First-principles data

| Formula | Symmetry | System | experiment | Theory | Remark | Result |
|---|---|---|---|---|---|---|
| orthorhombic Cs2NiSb2 | No. 63 | - | - | DFT-PBE | - | E_form -0.4 eV per atom |
| ScAlN2 | P3m1 | at 5 GPa | - | DFT-PBEsol | doubtful | effective mass of electrons 0.77 m_e |
| monoclinic Sb2STe2 | No. 8 | - | - | r2SCAN+D3(BJ) | - | lattice parameter a 14.84 angstrom; unit cell dimension b 4.094 angstrom; unit-cell edge length c 10.15 angstrom; D_calc 5.731 g/cc; average nearest-neighbor distance 2.711 angstrom; angle β between the conventional lattice vectors a and c 94.10 deg |
| rhombohedral SnSi4C3Ge2 | No. 160 | - | - | PET-MAD-S 1.6 (machine-learned potential) | - | minimum optical phonon frequency ω_min at the Γ point (imaginary modes negative) 51.79 cm-1 |
| hexagonal sodium carbonate | No. 194 | (0001) in-plane biaxial strain of +4.5%, no out-of-plane cell relaxation | - | WC | - | effective mass of electrons 0.61 m_e |
| orthorhombic ScNbGe2 | No. 31 | ε_biax = +0.75% in the (100) plane | - | MACE-MPA-0 (machine-learned potential) | - | strain-induced change in total energy 1.257 meV atom⁻¹; direction-averaged in-plane stress σip (positive for tension) 1.495 GPa |
| MgZnSnO4 | Imma | +3% biaxial strain in the (001) plane | - | DFT-PBEsol | - | effective mass of electrons 0.27 m_e |
| tetragonal Fe4BiP | No. 99 | - | - | SevenNet-0 (machine-learned potential) | - | E_form 0.0 eV per atom |
| orthorhombic Bi2PbHfO6 | No. 25 | - | - | DFT-PBE | - | hole effective mass (harmonic mean over directions) 1.083 m_e |
| SiO2 | P6222 | - | volume = 13.23 Å³/atom (diffraction) | DFT (LDA) | - | average volume per atom 14 Å3/atom |
| ZrH4 | Cmcm | - | - | DFT-r2SCAN | doubtful: it includes the strain energy of another functional's geometry | E_form -0.2 eV per atom |
| LaSc2S4I | P4/mmm | -1% uniaxial strain along [100] | - | DFT-PBEsol | - | average volume per atom 30 Å3/atom |